At the MACE-MPA-0 (machine-learned potential) level, In3Cu5O4 (#5) shows an energy of formation of -0.5 eV/atom.
According to PBEsol, PtNi2GeSi2 (Pmm2) (at 8 GPa) has a volume of 12 Å³/atom.
At the LDA level, Fe2CO (#166) (spins alternating (11-20) planes) shows a density of 6.877 g/cm³ and a mean distance to the nearest neighbour of 1.919 Å.
At the r2SCAN level, LiSc2Pt (Fm-3m) shows a calculated band gap of 0.0 eV.
At the PET-MAD-S 1.6 (machine-learned potential) level, WRuO4 (#65) (+1.2% biaxial strain in the (001) plane) shows a volume of 11 Å³/atom.
At the PET-MAD-S 1.6 (machine-learned potential) level, Pd2Si (P-62m) (+1.2% uniaxial strain along [1-100]) shows an energy relative to the unstrained cell of 0.547 meV/atom and a uniaxial stress, positive in tension of 1.069 GPa.
According to PET-OMat-S (machine-learned potential), HfZrTi2Re8 (#156) has a shear modulus (Hill average) of 58.18 GPa, a Young's modulus (Hill average) of 162.2 GPa, an elastic constant C11 of 349.4 GPa, an elastic constant C12 of 223.1 GPa, an elastic constant C13 of 196.7 GPa and an elastic constant C33 of 367.8 GPa.
According to r2SCAN, LiTlCrF6 (#147) has a largest spin moment on one atom of 2.800 μB.
At the PBEsol level, MgCdZnO3 (#156) (+2% biaxial strain in the (11-20) plane) shows a lattice constant a of 3.133 Å, a lattice constant c of 7.858 Å, a density of 6.334 g/cm³, a mean distance to the nearest neighbour of 2.168 Å, a shortest distance from O to its first shell of neighbours of 2.125 Å and a longest distance from O to its first shell of neighbours of 2.354 Å.
At the PBE+D3(BJ) level, rhombohedral Sb (R-3m) (started as R-3m) shows a density of 6.808 g/cm³, a mean distance to the nearest neighbour of 2.936 Å, a lattice constant a of 4.322 Å, a lattice constant c of 11.01 Å and a shortest distance from Sb to another atom of 2.936 Å. Experimentally, Sb (R-3m) has a density of 6.62 g/cm³ (A7) and a = 4.307, c = 11.273 Å (rhombohedral, hexagonal axes).
At the HSE06 level, TiPtSi (#62) (-4.5% biaxial strain in the (001) plane) shows a calculated band gap of 0.0 eV.
At the LDA level, AuBiO2 (#99) shows a mean Fermi velocity of 2.383 10⁵ m/s.
At the MACE-MPA-0+D3(BJ) (machine-learned potential) level, BaSrHfTiO6 (#47) (-1% uniaxial strain along [001]) shows a volume of 13 Å³/atom.
At the PET-OMat-S (machine-learned potential) level, Hg3S2Se (P3m1) (at 3 GPa) shows a volume of 27 Å³/atom.
At the PBEsol level, WSnS2Te2 (Imm2) (+0.5% biaxial strain in the (100) plane) shows a lattice constant a of 7.007 Å, a lattice constant b of 8.340 Å, a lattice constant c of 11.43 Å, a density of 6.185 g/cm³, a mean distance to the nearest neighbour of 2.554 Å and a shortest distance from Sn to its first shell of neighbours of 2.628 Å.
At the PBE0@PBE level, AsGa3N4 (P3m1) (on the lattice of InGa3N4) shows a calculated smallest direct gap of 2.093 eV.
At the RPBE level, ZnTe (#186) shows an energy of formation of -0.5 eV/atom. Experiment gives ZnTe (F-43m) a formation enthalpy of -28.1 kcal/mol (298 K).
According to PBE+D3(BJ), CuGaBr4 (C2/m) has a lattice constant a of 12.48 Å, a lattice constant b of 3.759 Å, a lattice constant c of 6.477 Å, a density of 5.046 g/cm³, a mean distance to the nearest neighbour of 2.561 Å and a β of the conventional cell of 101.3 °.
According to PBEsol, Heusler LiAg2Sn has a volume of 17 Å³/atom. When it is measured, the volume is 17.90 Å³/atom (293 K, diffraction).
At the PBEsol level, GaAl2N3 (#164) (+3.6% biaxial strain in the (10-10) plane) shows a lattice constant c of 7.373 Å, a density of 5.005 g/cm³, a mean distance to the nearest neighbour of 2.024 Å, a shortest distance from Ga to its first shell of neighbours of 2.061 Å, a longest distance from Ga to its first shell of neighbours of 2.169 Å and a strain normal to the (10-10) plane of -1.386 %.
According to PBE+D3(BJ), AlB3N4 (#25) (at 0.5 GPa) has a lattice constant a of 2.637 Å, a lattice constant b of 6.542 Å, a lattice constant c of 4.702 Å, a density of 2.363 g/cm³, a mean distance to the nearest neighbour of 1.499 Å and a shortest distance from B to its first shell of neighbours of 1.366 Å.
At the GW (G0W0@PBE) level, InGaAl2Sb4 (#115) shows a calculated band gap of 0.8 eV.
According to CHGNet 0.3.0 (machine-learned potential), ZrTiNbN3 (#44) (-2.4% biaxial strain in the (001) plane) has a volume of 11 Å³/atom.
At the r2SCAN level, CaBiI (Fmmm) (at 6 GPa) (remark: doubtful) shows a density of states within about 0.2 eV of the Fermi level of 0.128 states/eV per atom.